Computed values

formula	symmetry	system	expt.	method	remark	result
triclinic MoTe4Br	P-1	2D sheet, 2-layer-thick film	-	DFT (LDA)	-	electron effective mass 0.37 m_e
tetragonal zirconium oxide	P4_2/nmc	neutral point defect V_Zr, 24-atom host supercell, O-rich regime	-	DFT-PBE	doubtful: it includes the strain energy of another functional's geometry	energy of formation 5.40 eV
RbFeCl3	P63/mmc	(10-10) surface, 12.2 Å film	-	PET-OMat-S (machine-learned potential)	-	γ_surf 0.06 J/m²
monoclinic Pt2GeCO2	Pc	-	-	DFT-PBEsol	-	θ_D from elastic constants 291.0 K
triclinic InGaAs2	P1	neutral point defect V_As (site 2 of 6), 24-atom supercell, elemental reference states	-	DFT-PBEsol	-	energy of formation 2.42 eV
HgZnSSe	P3m1	(11-20) surface, 6.0 Å film	-	DFT-HSE06	-	theoretical minimum direct band gap 2.522 eV
rhombohedral ErTlSeTe	R3m	-	-	DFT-PBE	-	mean magnitude of the group velocity on the Fermi surface 0.826 10⁵ m/s; highest spin magnetic moment among all atomic sites 2.611 μB
CaCd2P2	P-3m1	(11-20) surface, 8.5 Å film	bulk CaCd2P2 (P-3m1): band gap 1.58 eV (powder, photoluminescence)	DFT-HSE06	-	theoretical minimum direct band gap 1.382 eV
trigonal Ga4TeSe3	P3m1	neutral point defect H_i, 32-atom supercell, elemental reference states	-	PET-OMat-S (machine-learned potential)	doubtful: it includes the strain energy of another functional's geometry	energy of formation 1.28 eV
SiGeO4	P21	(100) surface, 13.0 Å film	-	HSE06@PBE	-	theoretical minimum direct band gap 3.380 eV
monoclinic LaYTa2O8	P2	point defect Zr_Ta (site 1 of 2), 1 of 4 replaced	-	vdW-DF	-	net magnetic moment of the simulation cell (spin only) 0.947 μB; highest spin magnetic moment among all atomic sites 0.173 μB
orthorhombic Fe6Co5Ni	Cmmm	(010) slab, 5.9 Å thick film	-	DFT-r2SCAN	-	nearest-neighbor distance averaged over all atoms 2.415 Å; slab thickness between the outermost nuclei 4.071 Å; smallest interatomic separation 2.377 Å
B11 ZrAg	P4/nmm	-	-	MACE-MPA-0 (machine-learned potential)	doubtful: it relaxed to a cell whose proportions differ from the given one's by over 8%	E_f -0.12 eV/atom
hexagonal Hf3Ru3BiP2	P-6	-	-	PET-OMat-S (machine-learned potential)	-	incompressibility 161 GPa
rutile iridium dioxide	-	point defect Sb_Ir, 1 of 8 replaced	-	DFT (LDA)	-	near-Fermi-level density of states (DOS, window half-width ≈ 0.4 eV) 0.422 states/eV per atom
orthorhombic Ta2WMo2	Fmmm	(010) slab, 4.6 Å thick film	-	DFT (LDA)	-	near-Fermi-level density of states (DOS, window half-width ≈ 0.2 eV) 1.186 states/eV per atom